First-principles data

SrCa2SnH2 (Cmcm); DFT-HSE06; calculated least direct gap 0.45 eV; calculated band gap with spin-orbit coupling 0.41 eV; calculated least direct gap with spin-orbit coupling 0.41 eV
PbIn$_{2}$O$_{5}$ (Cmcm); DFT-HSE06; calculated least direct gap 1.74 eV; calculated band gap with spin-orbit coupling 1.58 eV; calculated least direct gap with spin-orbit coupling 1.75 eV
Ag$_{2}$V$_{3}$TeS$_{6}$ (Amm2); DFT-HSE06; calculated least direct gap 0.66 eV
Ba$_{2}$V$_{2}$Te$_{2}$O$_{11}$ (P2$_{1}$/m); DFT-HSE06; calculated least direct gap 4.61 eV; calculated band gap with spin-orbit coupling 4.57 eV; calculated least direct gap with spin-orbit coupling 4.60 eV
Mn3(BO3)2 (Pnnm); DFT-HSE06; calculated least direct gap 4.24 eV
Cs$_{2}$UNpS$_{4}$ (P2/m); DFT-HSE06; calculated least direct gap 0.53 eV
C$_{10}$H$_{4}$O$_{9}$Sr$_{2}$ (C2/c); DFT-HSE06; calculated least direct gap 4.19 eV; calculated band gap with spin-orbit coupling 4.19 eV
BiCd$_{2}$O$_{2}$(AsO$_{4}$) (Cmc2$_{1}$); DFT-r2SCAN; calculated least direct gap 2.87 eV; calculated band gap with spin-orbit coupling 2.86 eV
Y$_{2}$GeI$_{2}$ (R$\bar{3}$m); DFT-HSE06; calculated least direct gap 1.02 eV; calculated band gap with spin-orbit coupling 0.45 eV; calculated least direct gap with spin-orbit coupling 1.01 eV
CsAgMgTe$_{2}$ (I$\bar{4}$m2); DFT-HSE06; calculated least direct gap 2.56 eV; calculated band gap with spin-orbit coupling 2.32 eV; calculated least direct gap with spin-orbit coupling 2.32 eV
Na2MgFeF7 (Imma); DFT-HSE06; calculated least direct gap 5.39 eV
LiPrTiO$_{4}$ (P4/nmm); DFT-HSE06 (remark: 4f levels left out); calculated least direct gap 4.17 eV
Rb$_{3}$InI$_{4}$ (Cmmm); DFT-HSE06; calculated least direct gap 3.70 eV; calculated band gap with spin-orbit coupling 3.59 eV; calculated least direct gap with spin-orbit coupling 3.59 eV
MgAgSb (F-43m); DFT-HSE06; calculated least direct gap 0.88 eV; calculated band gap with spin-orbit coupling 0.67 eV; calculated least direct gap with spin-orbit coupling 0.69 eV; vs experiment: MgAgSb (I-4c2): band gap 0.16 eV (estimate from experiment)
KScS$_{2}$ (R$\bar{3}$m); DFT-HSE06; calculated least direct gap 3.71 eV; calculated band gap with spin-orbit coupling 2.79 eV
AgGaGeSe$_{4}$ (I$\bar{4}$); DFT-HSE06; calculated least direct gap 2.22 eV; calculated band gap with spin-orbit coupling 2.12 eV; vs experiment: Ag0.5Ga0.5Ge0.5Se2 (alloy, I-42d): band gap 1.86 eV, band gap 1.85 eV (optical absorption)